When a 2D sheet of Bi2Sb2SeTe5 (Cm) (1 layer) is calculated with PBE+D3, the calculated bandgap is 0.81 eV. When a 2D sheet of epsilon-GaTe (2 layers) is calculated with rev-vdW-DF2, the calculated bandgap is 0.86 eV. Experimentally, GaTe (C2/m) has a band gap of 1.67 eV (nanostructure, 4 layers, room-temperature photoluminescence peak). We ran r2SCAN on the scheelite-type WPbO4 (001) surface (I41/a) (14.9 Å film) and found that its calculated bandgap is 3.56 eV. Experiment gives bulk WPbO4 (I41/a) an optical gap of 4.3 eV (exciton peak from polarized reflectivity). We ran HSE06 on TiHf2S6 (C2/m) and found that its calculated bandgap is 1.31 eV. When PbRuSr2O6 (C2/m) is calculated with r2SCAN (remark: doubtful: so small a gap may close between the k-points), the calculated bandgap is 0.02 eV. We ran HSE06@PBE on a sheet of H4CdZnO4 (P2/m) (1 layer) and found that its calculated bandgap is 3.97 eV. We ran vdW-DF on the Ti2HfN3 (10-10) surface (P-3m1) (7.9 Å film) and found that its calculated bandgap is 0.00 eV. When the AlGa4Sb5 (100) surface (Imm2) (8.7 Å film) is calculated with LDA, the calculated bandgap is 0.59 eV. In the lab, Al0.2Ga0.8Sb (alloy, F-43m) shows a band gap of 0.94 eV (300 K, cast ingot, p-type 8.6e17 to 2.8e18 cm-3, optical). When a 2D sheet of Bi4S3Te3 (C2/m) (2 layers) is calculated with r2SCAN+D4, the calculated bandgap is 0.30 eV. Measurements on bulk Bi2Te1.5S1.5 (alloy, R-3m) find a band gap of 0.2 eV (ARPES at 10-80 K). We ran PBE on the ilmenite SnZnO3 (10-11) surface (8.9 Å film) and found that its calculated bandgap is 1.27 eV. As measured, bulk SnZnO3 (R-3) has a band gap of 3.7 eV (powder, optical absorption). When zinc-blende AlP (F-43m) is calculated with HSE06+D3(BJ), the calculated bandgap is 2.34 eV. Experiment gives AlP (F-43m) a band gap of 2.45 eV (300 K, indirect). We ran SCAN on ZnPt (C2/m) and found that its calculated bandgap is 0.00 eV. When reidite (ZrSiO4) (I41/a) is calculated with AM05, the calculated bandgap is 4.26 eV. Experiment gives ZrSiO4 (I41/amd) a band gap of 7.1 eV (estimate from synchrotron-excited luminescence spectra). When Ni6CdHg2Pb3 (P-6m2) is calculated with PBEsol, the calculated bandgap is 0.00 eV. We ran PBE0 on Ag2CS3 (Cmc21) and found that its calculated bandgap is 1.86 eV. When CdMgTe2 (P3m1) is calculated with PBE+D3(BJ), the calculated bandgap is 1.39 eV. We ran r2SCAN+rVV10 on a 2D sheet of Ga3InSe4 (Cm) (2 layers) and found that its calculated bandgap is 1.75 eV. We ran PBE0@PBE on a 2D sheet of PtSnS4 (P2/m) (1 layer) and found that its calculated bandgap is 2.75 eV. We ran HSE06@PBE on the ZnCdMg2O4 (11-20) surface (P3m1) (6.7 Å film) and found that its calculated bandgap is 3.01 eV. When the ZnHgSSe (11-20) surface (P3m1) (4.0 Å film) is calculated with HSE06, the calculated bandgap is 2.94 eV. When the (100) surface of orthorhombic MgGeN2 (Pna21) (13.9 Å film) is calculated with PBE, the calculated bandgap is 1.32 eV. In experiments on MgGeN2 (Pna21), the band gap is 4.28 eV (film, optical transmittance). We ran PBEsol on the Cr2WTiC2 (110) surface (P4mm) (4.3 Å film) (remark: doubtful) and found that its calculated bandgap is 0.00 eV. When the BiNaF4 (11-20) surface (R-3m) (8.0 Å film) is calculated with PBE, the calculated bandgap is 4.31 eV. When TiPBr (Pmmn) is calculated with optB88-vdW, the calculated bandgap is 0.00 eV.